Mn<sub>2</sub>CaNP, thin film exposing the (100) face, about 7 Å thick (on the ordered crystal's own axes)
functional: DFT (PBEsol)
work function φ: 3.8 eV

LaPo in No. 225
functional: r2SCAN meta-GGA
volume per atom: 37 Å^3/atom

intermetallic WCr<sub>4</sub> in No. 87, neutral W-on-Cr antisite (W<sub>Cr</sub>), 25-atom cell, W-rich
functional: DFT-LDA
remark: doubtful: it includes the strain energy of another functional's geometry
defect formation energy: 0.1 eV

shandite-type In<sub>2</sub>Ni<sub>3</sub>Se<sub>2</sub>
functional: PBEsol+DMFT
maximum long-time d-shell magnetic moment in the paramagnetic phase: 0.070 Bohr magnetons
highest instantaneous on-site magnetic moment of the d electrons: 0.980 Bohr magnetons

Tl2MnSnCl6 in R-3
functional: DFT (PBEsol)
remark: not the ground state
lowest zone-center optical phonon frequency (negative if imaginary): 29.73 cm^-1

InCuGeO<sub>4</sub> in No. 9, Cr substituting for Ge (Cr<sub>Ge</sub>), 1 in 4
functional: r2SCAN+rVV10
total magnetization of the cell: 2 Bohr magnetons

In5GaP4Sb2 in Cm
functional: r2SCAN meta-GGA
calculated energy gap: 0.1 eV

ScGa2AlN4 in Cmmm, Ti substituting for Ga, 1 in 8
functional: DFT (PBEsol)
remark: doubtful: the moment doesn't fit the electron count, so bands are partly filled on this k-mesh
total magnetization of the cell: 0.515 Bohr magnetons
maximum atom-resolved spin moment: 0.242 Bohr magnetons

intermetallic ScHfZr<sub>6</sub> in No. 187, neutral Hf-on-Zr antisite (Hf<sub>Zr</sub>) (site 2 of 2), 24-atom cell
functional: r2SCAN+SOC
near-Fermi-level density of states (DOS, window half-width ≈ 0.4 eV): 0.851 states/eV per atom

ZrTiSi4 in P-1, (010) surface, 15.1 Å film
functional: HSE06 hybrid DFT
calculated energy gap: 0.0 eV

MgY2Ga2 in P4/mbm, neutral Mg vacancy, 30-atom cell
functional: HISS
near-Fermi-level density of states (DOS, window half-width ≈ 0.4 eV): 0.555 states/eV per atom

molybdenum nickel nitride (Mo<sub>3</sub>Ni<sub>2</sub>N) in No. 213, C substituting for N (C<sub>N</sub>), 1 in 4
functional: r2SCAN meta-GGA
unit-cell parameter a: 6.620 angstrom
mean dopant–neighbour distance over the 6 closest atoms: 2.084 angstrom
relative variation of the volume per atom: 0.461 %

α-PbO2-type SnO<sub>2</sub>, Au substituting for Sn (Au<sub>Sn</sub>), 12.5% Au
functional: DSH
calculated width of the largest electronic gap close to E<sub>F</sub>: 3.003 eV
calculated highest occupied to lowest unoccupied eigenvalue gap: 3.003 eV
total magnetization of the cell: 1 Bohr magnetons
maximum atom-resolved spin moment: 0.397 Bohr magnetons
experiment: SnO2 (Pbcn): band gap = 3.74 eV (film, optical transmission)

MgTiAu4 in P4/mmm, (110) surface, 4.8 Å film
functional: MS1
remark: doubtful: it includes the strain energy of another functional's geometry
surface energy per unit area: 1.1 J m-2

tantalum tungsten nitride (TaWN) in No. 157, neutral N vacancy (V<sub>N</sub>) (site 1 of 2), 27-atom cell, from the pure elements
functional: PET-OMAD-S (machine-learned potential)
defect formation energy: 1.8 eV

Zr2TaGe6 in C222
functional: r2SCAN meta-GGA
near-Fermi-level density of states (DOS, window half-width ≈ 0.4 eV): 0.303 states/eV per atom
mixing energy relative to ZrGe<sub>2</sub> and TaGe<sub>2</sub> in the P6222 structure: -9.403 meV/atom

Ga<sub>2</sub>CuNiIr<sub>2</sub>Ti<sub>2</sub> in No. 115, neutral Ti-on-Cu antisite (Ti<sub>Cu</sub>), 32-atom cell
functional: r2SCAN meta-GGA
average outward breathing displacement of the defect's nearest neighbours: 0.042 angstrom
displacement d<sub>max</sub> of the most displaced host atom: 0.051 angstrom

intermetallic Pt<sub>5</sub>Pd(110) in No. 123, 7.8 Å film
functional: r2SCAN+SOC
near-Fermi-level density of states (DOS, window half-width ≈ 0.2 eV): 1.516 states/eV per atom

intermetallic Nb<sub>2</sub>Mn<sub>3</sub>Pt in No. 194
functional: r2SCAN meta-GGA
unit-cell parameter a: 4.785 angstrom
c lattice constant: 8.300 angstrom

In<sub>4</sub>PAsSb<sub>2</sub> in No. 121, neutral Sb vacancy (V<sub>Sb</sub>), 32-atom cell
functional: DFT (PBEsol)
remark: doubtful
total magnetization of the cell: 0.211 Bohr magnetons
maximum atom-resolved spin moment: 0.010 Bohr magnetons

lanthanum copper hafnium nitride (LaCuHf<sub>2</sub>N<sub>4</sub>) in No. 63
functional: HSE06 hybrid DFT
calculated width of the largest electronic gap close to E<sub>F</sub>: 1.012 eV
calculated highest occupied to lowest unoccupied eigenvalue gap: 1.012 eV

cesium chromium fluoride (Cs<sub>2</sub>CrF<sub>6</sub>), thin film exposing the (110) face, about 13 Å thick, with Br for the outermost F
functional: HSE12
calculated energy gap: 0.0 eV

Hg<sub>3</sub>Cd<sub>3</sub>S<sub>5</sub>Se in No. 1, Al substituting for Hg (Al<sub>Hg</sub>) (site 1 of 3), 1 in 9
functional: r2SCAN-L
remark: doubtful: it includes the strain energy of another functional's geometry
substitution energy E<sub>sub</sub>: -2.1 eV

Ba2CuO3 in Immm, La substituting for Ba, 1 in 10
functional: HSE06 hybrid DFT
remark: doubtful: the average over energy may be far from the value at the Fermi level itself, and can even change the other way
near-Fermi-level density of states (DOS, window half-width ≈ 0.4 eV): 0.029 states/eV per atom